A (10-10)-oriented surface of LiAuSn (P63/mmc) (d_slab = 16.4 Å) was studied in GGA-PBE, where its work function equals 4.6 eV.

Within GGA-PBEsol, an ultrathin sheet of FePTe3 (remark: doubtful) is found to have a work function of 4.6 eV.

Within GGA-PBEsol, a (110)-oriented surface of L21 MnRh2Ge (d_slab = 6.4 Å) is found to have a work function of 4.7 eV.

The (11-20) surface of HfZrTiN3 (P3m1) (9.4 Å film) was studied in GGA-PBEsol, where its work function equals 3.0 eV.

A (0001)-oriented surface of TiW2 (P-3m1) (d_slab = 11.0 Å) was studied in DFT-LDA, where its work function equals 3.8 eV.

Within GGA-PBEsol, a (100)-oriented surface of ScVGe2 (Pmn21) (d_slab = 3.7 Å) is found to have a work function of 4.2 eV.

Within rVV10, an ultrathin sheet of MnFeSSe (Pmm2) (1 ML) (remark: doubtful) is found to have a work function of 4.5 eV.

Within GGA-PBEsol, a (111)-oriented surface of Ni (d_slab = 8.0 Å) is found to have a work function of 5.2 eV. As measured, it has a work function of 5.35 eV (fcc, (111) face).

Within DFT-LDA, the (001) surface of NiB (Cmcm) (10.4 Å film) is found to have a work function of 5.4 eV.

Within PBE+D3(BJ), a sheet of 2H-TaS2 (P63/mmc) (2 layers) is found to have a work function of 5.9 eV. Measurements on TaS2 (P63/mmc) find a work function of 5.6 eV.

Within GGA-PBEsol, a (010)-oriented surface of FeCoB2 (Pmc21) (d_slab = 3.9 Å) is found to have a work function of 4.5 eV.

An ultrathin sheet of Hf2TaS5Se (Cm) (1 ML) was studied in DFT-LDA (remark: doubtful), where its work function equals 5.4 eV.

Within PBE+D3(BJ), an ultrathin sheet of MoReS4 (Cm) (1 ML) is found to have a work function of 4.5 eV.

Within GGA-PBE, a (110)-oriented surface of LaB6 (Pm-3m) (d_slab = 8.8 Å) is found to have a work function of 5.0 eV. Measurements on it find a work function of 2.5 eV (single crystal, (110) face, 298 K, clean, photoelectron spectroscopy).

Within GGA-PBEsol, a (010)-oriented surface of PtNiGeSi (P21/m) (d_slab = 5.3 Å) is found to have a work function of 4.8 eV.

A (010)-oriented surface of ordered Ta0.5Nb0.5P (Imm2) (d_slab = 10.0 Å) was studied in GGA-PBE, where its work function equals 4.7 eV.

The (11-20) surface of HfWN2 (P-6m2) (8.8 Å film) was studied in GGA-PBEsol, where its work function equals 4.3 eV.

A (110)-oriented slab of NiAl (~12 Å thick, outermost Al replaced by Sn) was studied in vdW-DF, where its work function equals 4.0 eV.

Within r²SCAN, the (001) surface of BaFe2Se3 (Pnma) (8.9 Å film) (remark: not the ground state; doubtful) is found to have a work function of 4.1 eV.

Within GGA-PBEsol, a (110)-oriented surface of TiTaGe2Si2 (F222) (d_slab = 4.2 Å) is found to have a work function of 4.5 eV.

A (11-20)-oriented surface of Y2C electride (d_slab = 5.4 Å) was studied in GGA-PBE, where its work function equals 2.9 eV. When Y2C (R-3m) is measured, the work function is 2.9 eV (polycrystal, photoelectron spectroscopy).

Within GGA-PBEsol, a (100)-oriented surface of h-TiAl2 (d_slab = 7.8 Å) is found to have a work function of 4.3 eV.

Within rVV10, an ultrathin sheet of CoPd5I2 (I4/mmm) (1 ML) is found to have a work function of 4.7 eV.

Within PW91, a (110)-oriented surface of Heusler VCo2Si (d_slab = 8.0 Å) is found to have a work function of 4.7 eV.

Within PBE+D3(BJ), the (111) surface of δ′-LiAl3 (Pm-3m) (11.6 Å film) is found to have a work function of 4.0 eV.

Within PBE+D3(BJ), a sheet of PdTa2Se5 (Cmcm) (1 layer) is found to have a work function of 5.0 eV.

A (001)-oriented surface of WGe2 (I4/mmm) (d_slab = 8.2 Å) was studied in PW91, where its work function equals 4.6 eV.

Within rev-vdW-DF2, an ultrathin sheet of GeSb2Te4 (R3m) (2-layer slab) (remark: doubtful) is found to have a work function of 4.4 eV.

Within GGA-PBEsol, a (100)-oriented surface of IrPtO4 (P-421m) (d_slab = 9.1 Å) is found to have a work function of 6.8 eV.

Within GGA-PBEsol, the (110) surface of Sc2CN (P4/mmm) (6.9 Å film) is found to have a work function of 4.2 eV.

Within GGA-PBEsol, a (11-20)-oriented surface of CdZnNF (P3m1) (d_slab = 8.5 Å) is found to have a work function of 4.7 eV.

A (010)-oriented surface of ordered ZrSi0.5Ge0.5 (P21/m) (d_slab = 7.7 Å) was studied in GGA-PBE, where its work function equals 3.5 eV.